Simulation summary

At the HSE06 level, the tetragonal SrSnO3 (001) surface (I4/mcm) (outermost layer SnO2, subsurface SrO, from the bulk band edges) shows an ionization energy of 6.61 eV. Measurements on SrSnO3 (Pnma) find an ionisation energy of 8.024 eV (film, 11 nm, in situ UPS).

At the r2SCAN level, the Be2SnGeP4 (001) surface (I-4) (outermost layer half a plane of BeSn, subsurface 2 P, from the bulk band edges) shows an ionization energy of 4.61 eV.

At the HSE06 level, the (001) surface of BaCuSi2O6 (I4/mmm) (ending in half a plane of Ba over CuO4, from the bulk band edges) shows an ionization energy of 4.65 eV.

At the HSE06 level, the (001) surface of Zn2Te3O8 (C2/c) (ending in O over Te, from the bulk band edges) shows an ionization energy of 6.68 eV.